DFT-PBEsol run on PbHgAsBr in R3m finished: theoretical smallest direct gap = 1.099 eV
WC run on rutile VO2 in P42/mnm, +2% biaxial strain in the (001) plane finished: density of states N(E) averaged over approximately EF ± 0.2 eV = 0.557 states/eV per atom, spin polarisation near the Fermi level = 71.77 %, highest spin moment of any atom = 0.844 Bohr magnetons
DFT (LDA) run on Mn₃Fe₃Co₂ in P4̄m2, no. 115 finished: theoretical band-gap energy = 0.0 eV
DFT-PBEsol run on MoNi3 in Pmmn finished: average volume per atom = 11 Å3/atom [experiment: volume 11.90 Å³/atom (diffraction)]
SCAN run on IrCu2 in P-3m1, -3% biaxial strain in the (0001) plane (remark: doubtful) finished: average Fermi velocity = 5.153 10⁵ m/s
DFT (r2SCAN) run on Co3Sn3Si in Cm, +2% biaxial strain in the (001) plane, other dimensions held finished: theoretical band-gap energy = 0.0 eV
DFT-PBE run on HfSiO₄ in P3̄m1, no. 164, at 2 GPa finished: lattice parameter a = 5.501 Å, cell parameter along the c axis = 10.17 Å, ρ_calc = 3.372 g/cm3, ⟨dNN⟩ = 1.739 Å, min. Si–1NN distance = 1.618 Å, longest Si bond length in the first coordination shell = 1.659 Å [experiment: HfSiO4 (hafnon, I41/amd) at ambient pressure: density 6.976 g/cm³ (X-ray)]
PET-OMAD-S (machine-learned potential) run on TlAlNP in R3m, no. 160 finished: average volume per atom = 17 Å3/atom
DFT-PBE run on Cr3Co3Bi2 in P-6m2 finished: ρ_calc = 10.17 g/cm3, ⟨dNN⟩ = 2.472 Å, lattice parameter a = 5.777 Å, cell parameter along the c axis = 4.242 Å, ⟨dNN⟩ (Co site, 6-fold coordination) = 2.542 Å
DFT-PBEsol run on Hf₃Zr₂C₅ in R3̄m, no. 166, +2% uniaxial strain along [0001], other dimensions held finished: ⟨dNN⟩ = 2.328 Å, min. Zr–1NN distance = 2.342 Å, longest Zr bond length in the first coordination shell = 2.346 Å
DFT-PBEsol run on La₂ScGaO₆ in Fm3̄m, no. 225 finished: average volume per atom = 12 Å3/atom
PBE+D3(BJ) run on RbPb₂I₅ in I4/mcm, no. 140 (remark: doubtful) finished: electron effective mass = 0.37 m_0
DFT-PBE run on Al2SnO5 in P-1, -1.6% biaxial strain in the (001) plane finished: E(ε) − E(0) = 4.106 meV/atom, avg. in-plane stress (+ = tension) = -3.608 GPa
HSE03 run on 1T-HfS₂, -3% biaxial strain in the (0001) plane finished: theoretical smallest direct gap = 2.196 eV
PBE0@PBE run on BiPS₄ in Cmcm, no. 63 finished: theoretical band-gap energy = 2.8 eV
DFT-PBEsol run on B20 RuSi, -1.5% biaxial strain in the (001) plane finished: average volume per atom = 13 Å3/atom
DFT-PBEsol run on Sc₂RuBiO₆ in R3, no. 146, -0.75% biaxial strain in the (0001) plane finished: density of states N(E) averaged over approximately EF ± 0.2 eV = 0.475 states/eV per atom, spin polarisation near the Fermi level = -97.04 %, highest spin moment of any atom = 0.806 Bohr magnetons
hybrid DFT (HSE06) run on As₂SeTe₂ in R3m, no. 160 (remark: doubtful: the k-points may have missed a band edge, or a crossing of bands) finished: theoretical band-gap energy = 0.4 eV [experiment: As2SeTe2 (amorphous): optical gap 0.83 eV (298 K, glass; edge at 15% transmission, 0.178 cm thick (absorption about 8 cm-1), optical transmission)]
DFT (r2SCAN) run on VNbO₄ in Cmmm, no. 65, spins alternating (010) planes (remark: doubtful: it includes the strain energy of another functional's geometry) finished: ΔE with respect to the FM-initialized state = 28.74 meV per V atom
PET-MAD-S 1.6 (machine-learned potential) run on Al₆S₇ in P2₁/m, no. 11, at 6 GPa finished: average volume per atom = 16 Å3/atom
DFT-PBE run on ZrCrN₂ in P6̄m2, no. 187 (remark: not the ground state) finished: average volume per atom = 13 Å3/atom
DFT-PBE run on ScYO₃ in P3m1, no. 156 finished: E_form = -3.5 eV atom⁻¹
SevenNet-0 (machine-learned potential) run on InGa₂AlO₆ in R3, no. 146, -1.2% biaxial strain in the (0001) plane finished: average volume per atom = 10 Å3/atom
PET-OMAD-S (machine-learned potential) run on YPdGa₂ in Cmmm, no. 65 finished: lowest Γ-point phonon frequency excluding acoustic modes (imaginary reported as negative) = 54.83 1/cm
rigid-ion Morse (force field) run on tetragonal BaTiO₃ in P4mm, no. 99, +1% uniaxial strain along [001], other dimensions held (remark: doubtful; without LO-TO splitting) finished: ω_max(Γ) = 637 1/cm [experiment: unstrained BaTiO3 (P4mm): highest zone-centre phonon 515 cm⁻¹ (single crystal, Raman)]
PBE+D4 run on Ga₂AlP₃ in P3m1, no. 156, -1.2% biaxial strain in the (0001) plane finished: average volume per atom = 20 Å3/atom
PBE+U run on BaMnF₆ in Cmme, no. 67 finished: average volume per atom = 15 Å3/atom
rev-vdW-DF2 run on WMo₃Se₆Te₂ in P3m1, no. 156, -1% uniaxial strain along [1-100] finished: theoretical band-gap energy = 0.7 eV
DFT-PBEsol run on cubic perovskite SrZrO₃ finished: theoretical band-gap energy = 3.3 eV
DFT-PBE run on GaP in R3̄m, no. 166, -0.75% biaxial strain in the (0001) plane finished: theoretical smallest direct gap = 1.201 eV [experiment: unstrained GaP (zincblende, F-43m): smallest direct gap 2.8 eV (Γ15v to Γ1c)]
AM05 run on SnGeAs₂ in I4̄2d, no. 122 finished: E_form = 0.1 eV atom⁻¹
PET-OMAD-S (machine-learned potential) run on CsGaS₂-mC16, +2.4% biaxial strain in the (001) plane, other dimensions held finished: E(ε) − E(0) = 2.913 meV/atom, avg. in-plane stress (+ = tension) = 0.595 GPa